At the HSE06 level, cubic zinc sulfide shows a volume of 20.0 Å³ per atom. Experimentally, it has a volume of 19.78 Å³/atom (diffraction).
According to r2SCAN+rVV10, GaLi$_4$F$_7$ (F$\bar{4}$3m, No. 216) has a volume of 11.4 Å³ per atom.
At the r2SCAN level, Er$_2$Ra$_3$O$_5$I$_2$ (I4/mmm, No. 139) shows a volume of 24.1 Å³ per atom.
At the r2SCAN level, V2IrB2 (Pnnm) shows a volume of 10.1 Å³ per atom.